* calcia: r2SCANh isotropic shear modulus 83.5 GPa, isotropic Young's modulus 203 GPa, isotropic Poisson's ratio 0.216, elastic constant C11 236 GPa, elastic constant C12 60.7 GPa, elastic constant C13 60.7 GPa [observed: shear modulus 81 GPa, Young's modulus 181 GPa (polycrystal, 273 K), Poisson's ratio 0.21 (polycrystal, 298 K), C11 223 GPa (NaCl type, single crystal, 298 K), C12 62 GPa (200 K)]
* ferrous bromide in P3̄m1, on the r2SCAN+U+rVV10 structure: r2SCAN+U+rVV10 with independent particles and G0W0's gap, where absorption reaches 1 per μm computed optical gap 2.06 eV
* BiPS4 in Ibca: optB86b-vdW computed band gap 1.40 eV
* B2 ScIr: GGA-PBEsol formation energy -1.01 eV/atom [observed: formation enthalpy -180 kJ/mol, or -0.93 eV per atom (give or take 0.031, by direct synthesis calorimetry)]
* K₂Au₂SnS₄ in P1̄, on the r2SCAN+rVV10 structure: HISS computed band gap 3.10 eV [observed: band gap 2.75 eV (triclinic)]
* LaNi in Cmcm: rVV10 volume 23.5 Å³/atom
* CsCuS₆ in P1̄: GGA-PBE (remark: it relaxed far from the starting structure) volume 29.2 Å³/atom [observed: volume 25.24 Å³/atom (diffraction)]
* alpha-TiAu: BEEF-vdW formation energy -0.38 eV/atom
* NaIn(TeO₃)₂ in Pbca: r2SCAN, corrected for spin-orbit coupling formation energy -1.45 eV/atom
* CdO in Fm-3m: LDA longitudinal speed of sound 5.21 km/s, transverse speed of sound 2.46 km/s, Debye temperature 356 K [observed: Debye temperature 415 K (cubic)]
* half-Heusler titanium cobalt antimonide: optB86b-vdW isotropic shear modulus 77.7 GPa, isotropic Young's modulus 199 GPa, isotropic Poisson's ratio 0.279, elastic constant C11 272 GPa, elastic constant C12 88.3 GPa, elastic constant C13 88.3 GPa [observed: Young's modulus 196 GPa (half-Heusler, polycrystal, PEM)]
* EuIn₂As₂ in P6₃/mmc: RPBE magnetic moment 1.40 μB/atom [observed: saturation moment per atom 1.4 μB (hexagonal, single crystal, in a saturating field, 5 K, SQUID magnetisation)]